Simulation summary

Task: estimate the PBEsol result for trigonal In₂GaAl₅N₈ [#156].
Answer: calculated band-gap energy 0.92 eV

When TiO2 (TiO2(B)) is measured, the band gap is 3.0 eV (n-type).
Q: What does HSEsol give for trigonal TiO₂ [#152]?
A: The calculated band-gap energy is 4.95 eV.

Task: estimate the PBE result for monoclinic Cu₂SnS₃ [#8] (Imm2 order).
Answer: calculated band-gap energy 0.00 eV

Measurements on NaI (Fm-3m) find a band gap of 5.89 eV.
Task: estimate the LDA result for NaI [Cmmm].
Answer: calculated band-gap energy 2.19 eV

Measurements on Mg0.5Zn0.5O (alloy) find a band gap of 4.5 eV (film, metastable solid solution).
Q: What does PBE give for MgZnO2 [P3m1] (P3m1 order with 38% unlike pairs)?
A: The calculated band-gap energy is 1.55 eV.

Q: What does AM05 give for tetragonal ThNi₂Ge₂ [#139] (+1.5% biaxial strain in the (001) plane, other dimensions held)?
A: The calculated band-gap energy is 0.00 eV.

Task: estimate the LDA result for hexagonal TaReS₂Te₂ [#187].
Answer: calculated band-gap energy 0.00 eV

When MgTe (F-43m) is measured, the band gap is 3.6 eV.
Task: estimate the PBEsol result for zinc-blende MgTe.
Answer: calculated band-gap energy 2.35 eV

Task: estimate the PBEsol result for monoclinic CoNi₃Cu₂Sn₂ [#6] (+0.8% biaxial strain in the (010) plane).
Answer: calculated band-gap energy 0.00 eV

Task: estimate the PBE0 result for trigonal ordered CdSe₀.₅Te₀.₅ [#156].
Answer: calculated band-gap energy 1.48 eV

Q: What does PBEsol give for trigonal Cd₂HgZn₃S₆ [#156]?
A: The calculated band-gap energy is 0.68 eV.

Q: What does HSE06@PBE give for rhombohedral ordered Ge₂.₅Si₀.₅N₄ [#166] (-3.6% uniaxial strain along [1-100])?
A: The calculated band-gap energy is 3.04 eV.

Task: estimate the r2SCAN result for orthorhombic MnB₄ [#71] (no spin).
Answer: calculated band-gap energy 0.00 eV

Experiment gives unstrained Zn2SiO4 (willemite, R-3) a band gap of 5.4 eV.
Q: What does HSE06@PBE give for tetragonal Zn₂SiO₄ [#122] (-1.5% biaxial strain in the (001) plane)?
A: The calculated band-gap energy is 4.78 eV.

Q: What does LDA give for rhombohedral RuCoNi₂Al₄ [#166] (+1.6% biaxial strain in the (0001) plane)?
A: The calculated band-gap energy is 0.00 eV.

Q: What does HSE06 give for a nanosheet of WS₂ (remark: doubtful: the step to a band edge, which was taken from another method's bands, may not hold here)?
A: The calculated band-gap energy is 2.40 eV.

Q: What does vdW-DF give for tetragonal Co₂Pd₃Si₁₀ [#139]?
A: The calculated band-gap energy is 0.00 eV.

Experiment gives unstrained SrTiO3 (cubic perovskite, Pm-3m) a band gap of 3.1 eV.
Q: What does LDA give for hexagonal SrTiO₃ [#194] (+2.4% biaxial strain in the (0001) plane)?
A: The calculated band-gap energy is 1.59 eV.

Q: What does PBEsol give for monoclinic Ba₄P₂FCl [#12] (-0.5% biaxial strain in the (010) plane)?
A: The calculated band-gap energy is 0.94 eV.

Measurements on NbB2 (P6/mmm) at ambient pressure find a band gap of 0 eV (a metal, no gap).
Q: What does AM05 give for AlB2-type NbB2 [P6/mmm] (at 10 GPa)?
A: The calculated band-gap energy is 0.00 eV.

Q: What does PBEsol give for orthorhombic HfVO₄ [#65] (+3% biaxial strain in the (001) plane)?
A: The calculated band-gap energy is 0.00 eV.

Task: estimate the PBE result for antifluorite Rb₂S [#225] (-2% biaxial strain in the (001) plane).
Answer: calculated band-gap energy 2.03 eV

Q: What does LDA give for hexagonal Al₂InGaO₆ [#187] (on the lattice of Sc2InGaO6)?
A: The calculated band-gap energy is 1.44 eV.

Q: What does r2SCAN give for rhombohedral ZnCdSn₂O₆ [#146]?
A: The calculated band-gap energy is 1.86 eV.

Measurements on HGaO2 (α, orthorhombic, Pnma) find an optical gap of 5.27 eV (direct allowed, sol-gel film on quartz annealed at 300 C, UV-VIS absorption).
Task: estimate the GW (G0W0@PBE) result for beta-HGaO₂ [#31].
Answer: calculated band-gap energy 5.40 eV

Q: What does LDA give for rhombohedral NaLiTaNbO₆ [#146] (+2% biaxial strain in the (10-10) plane)?
A: The calculated band-gap energy is 3.07 eV.

Task: estimate the PBEsol result for tetragonal Co₂ZrSi₂ [#139] (-2.25% uniaxial strain along [110]).
Answer: calculated band-gap energy 0.00 eV

Q: What does HSE06@PBE give for rhombohedral La₅YO₉ [#146] (+1.2% biaxial strain in the (0001) plane)?
A: The calculated band-gap energy is 5.56 eV.

Q: What does LDA give for tetragonal Sn₂ZrTiO₆ [#123]?
A: The calculated band-gap energy is 1.13 eV.

Task: estimate the PBEsol result for Mg2Zn5O7 [Cm] (-1.2% biaxial strain in the (001) plane).
Answer: calculated band-gap energy 1.24 eV

Q: What does PBE give for monoclinic RuCo₂NiSi₈ [#12] (at 9 GPa)?
A: The calculated band-gap energy is 0.00 eV.

Q: What does optB88-vdW give for monoclinic WMo₃STe₇ [#6] (+4.5% shear strain between [010] and [001])?
A: The calculated band-gap energy is 0.00 eV.